Computed values

gamma′-CFe$_4$, no spin / LDA (remark: doubtful: it includes the strain energy of another functional's geometry) / relative energy vs. the run started from ferromagnetic order 88.92 meV per Fe atom
cubic perovskite cesium tin fluoride / CHGNet 0.3.0 (machine-learned potential) / bulk modulus B$_0$ 29 GPa
AlPS4 [P-42c], +2% biaxial strain in the (001) plane / HSE06@PBE / calculated minimum vertical band gap 3.845 eV
CdI2-type hafnium disulfide, -1.2% biaxial strain in the (0001) plane / PBE+D3(BJ) / a 3.555 Å / lattice constant c 5.780 Å / density 6.368 g/cm^3 / mean nearest-neighbour distance 2.527 Å / distance from hafnium to the closest atom in its first coordination shell 2.527 Å / maximum first-shell bond length around hafnium 2.527 Å; vs experiment: unstrained HfS2 (CdI2 type, P-3m1): a = 3.635 Å; unstrained HfS2 (P-3m1): density 6.03 g/cm³
NaYBi6 [P4/mmm], -3% biaxial strain in the (001) plane / PET-OMAD-S (machine-learned potential) / energy relative to the unstrained structure 6.226 meV per atom / direction-averaged in-plane stress σ$_{ip}$ (positive for tension) -1.173 GPa
rock-salt EuS [Fm-3m], +1.6% uniaxial strain along [111] / TPSS / Fermi velocity averaged over the Fermi surface 1.395 10⁵ m/s / max. atomic spin moment m$_s$ 6.405 Bohr magnetons
rock-salt gallium nitride [Fm$\bar{3}$m], -0.8% uniaxial strain along [111] / PET-MAD-S 1.6+D3(BJ) (machine-learned potential) / average volume per atom 9.2 Å3/atom; vs experiment: unstrained GaN (P63mc): volume 11.52 Å³/atom (diffraction)
trigonal ordered Ta$_{1.5}$Nb$_{1.5}$CS$_2$ [P$\bar{3}$m1] / r²SCAN / average volume per atom 14.4 Å3/atom
trigonal ordered Mg$_{0.375}$Zn$_{0.625}$O [P3m1], +1% biaxial strain in the (11-20) plane / MACE-MPA-0+D3(BJ) (machine-learned potential) / energy relative to the unstrained structure 1.348 meV per atom / direction-averaged in-plane stress σ$_{ip}$ (positive for tension) 1.811 GPa
zinc-blende iron mononitride [F$\bar{4}$3m] / PBE / average volume per atom 9.5 Å3/atom; vs experiment: volume 9.99 Å³/atom (diffraction)
cubic IrW [Pm$\bar{3}$m] / LDA+SOC (remark: doubtful: it includes the strain energy of another functional's geometry) / formation energy per atom 0.42 eV/atom
Al3GaO6 [R-3], -2% biaxial strain in the (0001) plane / PBEsol / a 4.734 Å / lattice constant c 26.60 Å / density 4.761 g/cm^3 / mean nearest-neighbour distance 1.848 Å / distance from aluminum to the closest atom in its first coordination shell 1.831 Å / maximum first-shell bond length around aluminum 1.973 Å
cubic barium stannate [Pm$\bar{3}$m], started as R3m / PBEsol / lowest q = 0 optical phonon frequency ν$_{opt}$ (minus sign if imaginary) 126.1 cm^-1
tetragonal AlNbO$_6$Pb$_2$ [P4/mmm], -1% biaxial strain in the (001) plane / MACE-MPA-0 (machine-learned potential) / average volume per atom 12.7 Å3/atom
tetragonal HgNi$_2$Si [P4/mmm], at 8 GPa / LDA / calculated band gap 0.00 eV
orthorhombic Al$_4$CoIr$_2$Ni [Cmmm] / SevenNet-0 (machine-learned potential) (remark: without LO-TO splitting) / highest phonon wavenumber at q = 0 (without LO–TO splitting) 376 cm^-1
hexagonal dicalcium germanide [P6$_3$/mmc] / PBEsol / formation energy per atom -0.61 eV/atom
rhombohedral copper antimony ditelluride [R3m], at 6 GPa / PBE / density 7.697 g/cm^3 / mean nearest-neighbour distance 2.758 Å / distance from copper to the closest atom in its first coordination shell 2.641 Å / maximum first-shell bond length around copper 2.745 Å / volume change -27.09 %
orthorhombic Fe$_3$Ni$_3$Pt$_2$ [Pmmm], +1.5% shear strain between [100] and [010] / PET-OMat-S (machine-learned potential) / energy relative to the unstrained structure 1.052 meV per atom / shear stress τ 1.806 GPa
tetragonal Cd$_7$Ge [P4/mmm] / r²SCAN / average volume per atom 21.6 Å3/atom
cubic indium monosulfide [Fm$\bar{3}$m] / PET-MAD-S 1.6 (machine-learned potential) / isotropic aggregate V$_P$ 3.982 km/s / polycrystalline transverse sound velocity 2.126 km/s / elastic Debye temperature θ$_D$ 250.8 K
rhombohedral Fe$_4$Ni [R$\bar{3}$m] / MEAM (force field) / G$_H$ 51.87 GPa / Hill-averaged Young's modulus 141.6 GPa / second-order elastic constant C$_{11}$ 274.9 GPa / second-order elastic constant C$_{12}$ 139.3 GPa / second-order elastic constant C$_{13}$ 116.8 GPa / second-order elastic constant C$_{33}$ 283.2 GPa
orthorhombic O$_{12}$TeW$_3$ [Pmmm] / PBEsol (remark: doubtful) / hole effective mass m$_h$* harmonically averaged over directions 1.592 m_e
rhombohedral Bi$_2$Ge$_3$Te$_6$ [R3m], +1.6% biaxial strain in the (0001) plane / rev-vdW-DF2 / electronic density of states near the Fermi level (within about 0.4 eV) 0.192 states/eV per atom / energy relative to the unstrained structure 3.082 meV per atom / direction-averaged in-plane stress σ$_{ip}$ (positive for tension) 1.040 GPa
hexagonal In$_3$La$_5$ [P6$_3$/mcm] / PBE / density 6.310 g/cm^3 / mean nearest-neighbour distance 3.357 Å / a 9.647 Å / lattice constant c 6.785 Å / avg. NN distance at the In site (11 neighbors) 3.555 Å
tetragonal AgTl [P4/mmm], on the lattice of AgCd / PET-OMat-S (machine-learned potential) (remark: doubtful: it relaxed to a cell whose proportions differ from the given one's by over 8%) / second-order elastic constant C$_{44}$ 12.61 GPa / Voigt-Reuss-Hill Poisson ratio ν$_{VRH}$ 0.422 / isotropic aggregate V$_P$ 3.117 km/s / polycrystalline transverse sound velocity 1.146 km/s / elastic Debye temperature θ$_D$ 144.0 K
orthorhombic Al$_4$CoCuNi$_2$ [Pmmm], +2% uniaxial strain along [010], other dimensions held / PET-OMat-S (machine-learned potential) / energy relative to the unstrained structure 2.753 meV per atom / uniaxial stress (tension positive) 3.496 GPa
LiFePO4 [Pnma], -1% biaxial strain in the (001) plane / PBEsol (remark: not the ground state) / average volume per atom 10.1 Å3/atom; vs experiment: unstrained LiFePO4 (Pnma): volume 10.41 Å³/atom (293 K, diffraction)
fluorite-type Al$_2$Cu / PBEsol / electronic density of states near the Fermi level (within about 0.2 eV) 0.280 states/eV per atom / Fermi velocity averaged over the Fermi surface 11.46 10⁵ m/s / G$_H$ 59.15 GPa / Hill-averaged Young's modulus 148.7 GPa / second-order elastic constant C$_{11}$ 169.7 GPa / second-order elastic constant C$_{12}$ 68.40 GPa; vs experiment: Al2Cu (I4/mcm): shear modulus 41.4 GPa (4.2 K, ultrasonic pulse-echo); Al2Cu (body-centred tetragonal, I4/mcm): Young's modulus 105 GPa
monoclinic ordered Zn$_{0.5}$Cd$_{0.5}$Sn$_2$O$_3$ [Cm], +0.75% biaxial strain in the (010) plane / PBE / hole effective mass m$_h$* harmonically averaged over directions 1.627 m_e / energy relative to the unstrained structure 0.523 meV per atom / direction-averaged in-plane stress σ$_{ip}$ (positive for tension) 0.750 GPa
S$_8$SnTi$_3$, atomically thin sheet / optB86b-vdW / electron work function 6.14 eV
tetragonal ordered ZnSe$_{0.8}$Te$_{0.2}$ [I$\bar{4}$m2], +1.5% shear strain between [110] and [001] / AM05 / CBM effective mass 0.10 m_e